HgCl [I4/mmm]
functional: r2SCAN+D3
remark: the highest of several in any direction
ωLO(q → 0): 279 cm-1

SrB6 [Pm-3m]
functional: B3LYP
computed minimum direct energy gap: 1.01 eV
expt.: band gap 1.15 eV (cubic hexaboride, single crystal, ARPES)

CeOs4P12 [Im-3]
functional: r2SCAN
site-resolved spin magnetic moment of Ce: 0.00 μB

alpha-Cs3Sb2Cl9 [P321]
functional: PBEsol
formation enthalpy: -1.49 eV/atom

Sr(OH)2 [Pnma]
functional: r2SCAN+D3
length of lattice vector a: 9.764 Å
unit cell dimension b: 3.891 Å
c-axis length: 6.011 Å

Cs4Ge(P2Se6)2 [Pca21]
functional: PBEsol
remark: it relaxed far from the starting structure
formation enthalpy: -0.56 eV/atom

LaTe3 [Cmcm]
functional: BLYP
remark: it relaxed far from the starting structure
atomic volume: 51.2 Å3/atom

HoCoO3 [Pnma]
functional: r2SCAN+U
length of lattice vector a: 5.403 Å
unit cell dimension b: 7.334 Å
c-axis length: 5.105 Å
expt.: a = 5.416, b = 7.375, c = 5.144 Å (diffraction, on the paper's own axes)

BaMn2P2 [I4/mmm]
functional: r2SCAN+D4
bulk modulus: 56 GPa

CrB-type NiB
functional: LAK
formation enthalpy: -0.18 eV/atom
expt.: formation enthalpy -46 kJ/mol (quoted from thermochemical reference data)

RbTbSe2 [R-3m], after r2SCAN+rVV10 structural relaxation
functional: DD-RSH-CAM
remark: 4f levels left out
computed minimum direct energy gap: 4.11 eV

ZrB12 [Fm-3m]
functional: r2SCAN
cohesive energy (Ec): 6.36 eV/atom